WC run on HfSSe, 2D sheet finished: ionization energy = 5.8 eV
PW91 run on IrO4Rh (Cmmm), (010) surface plane, 12.9 Å film (remark: doubtful: it includes the strain energy of another functional's geometry) finished: surface energy = 1.2 J/m²
RPBE run on Mo6W (C2/m), (001) surface plane, 10.4 Å film finished: calculated band gap = 0.0 eV
DFT-PBE run on In4Ni (Ccce), (110) surface plane, 8.3 Å film finished: surface energy = 0.5 J/m²
r2SCAN+D3(BJ) run on KS2Y (R-3m), (11-20) surface plane, 6.1 Å film finished: surface energy = 1.0 J/m²
PET-MAD-S 1.6 (machine-learned potential) run on zinc-blende CdSe (F-43m) finished: bulk modulus = 48 GPa; vs lab value: CdSe (wurtzite, P63mc): bulk modulus = 53 GPa
DFT-r2SCAN run on ordered Ta0.8Nb0.2C (C2/m) finished: density of states within about 0.4 eV of the Fermi level = 0.310 states/eV per atom
r2SCAN+D4 run on ordered GaP0.6As0.4 (R3m), (11-20) surface plane, 5.9 Å film (remark: doubtful: it includes the strain energy of another functional's geometry) finished: surface energy = 1.0 J/m²
optB88-vdW run on β-Si2Sr (I4_1/amd), (100) surface plane, 8.8 Å film finished: work function = 3.4 eV
HSE06@PBE run on ordered GaSe0.5S0.5, neutral Ga vacancy (VGa) (next to 1 Ga, 2 S and 1 Se) in a sheet, 36-atom cell finished: calculated widest gap near the Fermi level = 2.304 eV, calculated gap between filled and empty levels = 0.349 eV, net spin moment of the cell = 1 μB, largest spin moment on one atom = 0.171 μB
r2SCAN+D3(BJ) run on 1T-Se2Ti (P-3m1), neutral interstitial Cu (Cu_i), 27-atom cell (remark: doubtful) finished: density of states within about 0.4 eV of the Fermi level = 0.295 states/eV per atom
DFT-PBE run on CsNa2BO3 (Pmmn) finished: calculated band gap = 3.3 eV
DFT-PBEsol run on NaCl-type PZr, neutral P vacancy (VP), 32-atom cell, P-rich (remark: doubtful) finished: formation energy = 2.7 eV
DFT-PBE run on L10 PtZn (P4/mmm) finished: formation energy = -0.5 eV per atom
DFT-PBEsol run on SeTeZr (P3m1), 2D sheet, 1 layer (remark: doubtful) finished: work function = 5.0 eV
PBE0@PBE run on hexagonal CdTe, (10-10) surface plane, 8.1 Å film finished: ionization energy = 6.2 eV; vs lab value: CdTe (F-43m): ionisation energy = 5.72 eV
DFT-PBEsol run on BSb, neutral B vacancy (VB) in a sheet, 32-atom cell finished: work function = 4.9 eV
DFT-PBE run on ordered ScTa0.5Nb0.5N2O (Amm2) finished: volume = 17 Å³ per atom
DFT (LDA) run on ordered W0.5Mo0.5N (Pmm2), (110) surface plane, 9.1 Å film finished: work function = 3.9 eV
rigid-ion Morse (force field) run on ordered Mg2TiSi0.5Ge0.5O6 (R3) (remark: doubtful: the cell and its end members may not have kept one structure) finished: energy of mixing from Mg2TiGeO6 and Mg2TiSiO6 in the R3 structure = 1.577 meV/atom
DFT-PBEsol run on Ta3W5 (Pmmm) finished: formation energy = -0.1 eV per atom
DFT-PBE run on Ge2SiC (R3m), (11-20) surface, 5.3 Å film (remark: doubtful) finished: density of states within about 0.2 eV of the Fermi level = 0.140 states/eV per atom
DFT-PBE run on MnS2 (Pa-3) finished: density of states within about 0.4 eV of the Fermi level = 0.574 states/eV per atom, spin polarisation near the Fermi level = -95.15 %, largest spin moment on one atom = 1.066 μB; vs lab value: MnS2 (pyrite, Pa-3): ordered moment = 5 μB (for Mn)
rev-vdW-DF2 run on FeCl2 (R-3m) finished: volume = 20 Å³ per atom; vs lab value: volume = 21.91 Å³/atom (diffraction)
DFT-PBE run on FeNi, (110)-oriented slab, about 10 Å thick, with Al for the outermost Fe (remark: doubtful) finished: spin polarisation near the Fermi level = -27.87 %
DFT-r2SCAN run on ordered InSe0.5S0.5 (Pmn2_1), (100) surface plane, 8.2 Å film finished: calculated smallest direct gap = 1.661 eV
vdW-DF-cx run on rutile O2Sn, (001) surface plane, 8.0 Å film finished: calculated band gap = 0.4 eV; vs lab value: bulk O2Sn (P42/mnm): band gap = 3.6 eV (300 K, optical)
DFT-PBE run on scheelite-type PbWO4 (I41/a), (001) surface, 12.3 Å film finished: calculated band gap = 3.4 eV; vs lab value: bulk PbWO4 (scheelite, I41/a): band gap = 3.9 eV
DFT-PBEsol run on CSiSn (P3m1) finished: formation energy = 0.5 eV per atom
DFT-PBEsol run on ordered ZnTe0.25S0.75 (P-43m) finished: volume = 21 Å³ per atom
DFT-PBE run on O5Ta2 (Pmmn), substitutional N impurity at the O site (NO) (site 3 of 3), 10% N (remark: doubtful: the moment doesn't fit the electron count, so bands are partly filled on this k-mesh) finished: net spin moment of the cell = 0.714 μB, largest spin moment on one atom = 0.369 μB
DFT-PBEsol run on alpha-quartz GeO2 (P3221) finished: calculated band gap = 3.2 eV; vs lab value: band gap = 6.6 eV (hexagonal, quartz type)